{"compound": "SnHfSi2O8", "space_group": "No. 8", "method": "PBEsol", "cell volume per atom [A^3/atom]": 10.1}
{"compound": "Ge2SiN4", "space_group": "No. 9", "system": "(010) biaxial strain, ε_∥ = -4.5%, ε_⊥ = 0", "method": "optB86b-vdW", "directionally averaged hole effective mass (harmonic mean) [m_0]": 1.216}
{"compound": "FeCo5Pd2", "space_group": "P3m1", "method": "MACE-MPA-0 (machine-learned potential)", "isotropic shear modulus μ (Hill approximation) [GPa]": 64.45, "E_Hill [GPa]": 171.8, "elastic stiffness c11 [GPa]": 282.0, "elastic stiffness c12 [GPa]": 141.3, "elastic stiffness c13 [GPa]": 102.4, "elastic stiffness c33 [GPa]": 291.6}
{"compound": "Co2Ni2SiGe3", "space_group": "No. 6", "method": "PET-OMat-S (machine-learned potential)", "bulk elastic modulus [GPa]": 148}
{"compound": "CsICl2", "space_group": "No. 166", "system": "+3% [0001]/[1-100] shear strain", "method": "PBEsol", "remark": "without LO-TO splitting", "ω_max(Γ) [cm⁻¹]": 264}
{"compound": "Cs4Mn3CoF12", "space_group": "R-3m", "method": "PBE+U", "heat of formation [eV per atom]": -2.90}
{"compound": "beta-quartz SiO2", "system": "+1.5% uniaxial strain parallel to [1-100]", "expt.": "unstrained SiO2 (P42/mnm): optical gap 8.75 eV (single crystal, 290 K, optical absorption threshold)", "method": "HSE06@PBE", "calculated E_g (direct) [eV]": 7.740}
{"compound": "ScAlO3", "space_group": "R-3c", "method": "MACE-MPA-0 (machine-learned potential)", "remark": "without LO-TO splitting", "ω_max(Γ) [cm⁻¹]": 731}
{"compound": "lithium nickel hydride Li2NiH4", "space_group": "No. 139", "system": "lattice parameters set to Li2PdH4 values", "method": "PBE", "elastic stiffness c13 [GPa]": -5.69, "elastic stiffness c33 [GPa]": 55.22, "elastic stiffness c44 [GPa]": 3.18, "ν_VRH": 0.235}
{"compound": "rock-salt SnSe", "space_group": "Fm-3m", "expt.": "SnSe (orthorhombic distorted rock salt): band gap 0.9 eV (300 K, indirect)", "method": "LDA (VWN)", "calculated VBM–CBM gap [eV]": 0.00}
{"compound": "zirconium titanium niobium nitride Zr2Ti2NbN5", "space_group": "No. 12", "method": "SCAN", "mean density of states in a window of roughly ±0.2 eV centred on E_F [states/eV per atom]": 0.379}
{"compound": "gallium aluminum nitride Ga3AlN4", "space_group": "No. 38", "system": "+2% uniaxial strain parallel to [010]", "method": "LDA", "conduction-band effective mass [m_0]": 0.20}
{"compound": "Al5P2As3", "space_group": "R3m", "method": "PBE", "lattice parameter a [Å]": 3.988, "c-axis length [Å]": 48.85, "density [g/cc]": 3.122, "average nearest-neighbor distance [Å]": 2.422, "minimum first-shell distance around As [Å]": 2.457, "largest As–ligand distance in the first coordination shell [Å]": 2.479}
{"compound": "zirconium sulfide ZrS2", "space_group": "No. 164", "system": "biaxially strained by -1.5% in the (0001) plane", "expt.": "unstrained ZrS2 (CdI2 type, P-3m1): static permittivity 34.5 (in the basal plane, 298 K, from oscillator fit to reflectance, infrared reflectance)", "method": "PBE+D3(BJ)", "static dielectric constant": 38.0}
{"compound": "copper indium gallium oxide Cu2InGaO4", "space_group": "No. 164", "system": "-1% uniaxial strain parallel to [0001]", "method": "PBEsol", "ΔE vs. the undeformed cell [meV atom⁻¹]": 1.276, "longitudinal stress in uniaxial tension (+) or compression (−) [GPa]": -3.234}
{"compound": "La-Fe-Ni-In compound La2FeNiIn", "space_group": "No. 55", "method": "PBE", "heat of formation [eV per atom]": -0.28}
{"compound": "TaVS5", "space_group": "I4mm", "method": "PET-OMat-S (machine-learned potential)", "cell volume per atom [A^3/atom]": 32.1}
{"compound": "W4S3Se5", "space_group": "No. 8", "system": "ordered Cm structure with 45% unlike-atom pairs", "method": "PET-OMat-S (machine-learned potential)", "remark": "doubtful: it includes the strain energy of another functional's geometry", "heat of formation [eV per atom]": -0.64}
{"compound": "MoIrSiGe", "space_group": "No. 25", "system": "at 3 GPa", "method": "r2SCAN", "calculated VBM–CBM gap [eV]": 0.00}
{"compound": "KBe2BO3Cl2", "space_group": "No. 155", "method": "PBE", "conduction-band effective mass [m_0]": 0.50}
{"compound": "PbSiGe2", "space_group": "P-4m2", "system": "P222 order", "method": "PET-OMAD-S (machine-learned potential)", "cell volume per atom [A^3/atom]": 25.9}
{"compound": "cubic SrTiO3", "space_group": "Pm-3m", "expt.": "volume 11.91 Å³/atom (diffraction)", "method": "AM05", "cell volume per atom [A^3/atom]": 11.9}
{"compound": "sodium beryllium germanide NaBe2Ge2", "space_group": "No. 129", "system": "lattice parameters set to CaBe2Ge2 values", "method": "PBE+D3", "mean density of states in a window of roughly ±0.2 eV centred on E_F [states/eV per atom]": 0.292}
{"compound": "Hf2SSe3", "space_group": "P3m1", "method": "PBE+D3(BJ)", "lattice parameter a [Å]": 3.686, "c-axis length [Å]": 12.00, "density [g/cc]": 7.360, "average nearest-neighbor distance [Å]": 2.623, "minimum first-shell distance around S [Å]": 2.540, "largest S–ligand distance in the first coordination shell [Å]": 2.540}